Computed values

formula & symmetry & theory & average volume per atom [Å3/atom] & observed \\
\hline
La3Te4 & I-43d & DFT-PBEsol & 30.9 & volume 31.88 Å³/atom (diffraction) \\
TmN & Fm-3m & DFT-r2SCAN & 13.7 & volume 13.90 Å³/atom (diffraction) \\
BaP$_{2}$ & P2$_{1}$/c & r²SCAN+rVV10 & 26.6 & - \\
Y$_{3}$Sb$_{5}$O$_{12}$ & I$\bar{4}$3m & DFT-HSE06 & 15.7 & - \\
MoP & Pnma & DFT-r2SCAN & 14.5 & MoP (P-6m2): volume 14.35 Å³/atom (diffraction) \\
Zr$_{2}$O & P312 & DFT-r2SCAN & 16.0 & - \\
Cr5B3 & I4/mcm & DFT-r2SCAN & 9.0 & volume 9.91 Å³/atom (diffraction) \\
Rb$_{2}$NiP$_{2}$ & Cmcm & r²SCAN+rVV10 & 26.2 & - \\
Sm$_{2}$Ir$_{2}$Cu & Immm & DFT-r2SCAN & 20.1 & - \\
La$_{4}$ThSb$_{5}$ & I4/m & DFT-r2SCAN & 34.6 & - \\
Y2Rh3Sn5 & Cmc21 & DFT-r2SCAN & 21.0 & volume 20.57 Å³/atom (diffraction) \\
Cs$_{2}$SnAs$_{2}$ & Ibam & r²SCAN+rVV10 & 39.3 & volume 39.40 Å³/atom (diffraction) \\
ErVO4 & I41/amd & DFT-HSE06 & 12.9 & volume 13.17 Å³/atom (diffraction) \\
ZnAlSbTe & Pmn2$_{1}$ & r²SCAN+rVV10 & 28.6 & - \\
In$_{4}$As$_{3}$P & Pmm2 & r²SCAN+rVV10 & 27.4 & - \\
NbPd$_{7}$ & C2/m & DFT-r2SCAN & 15.1 & - \\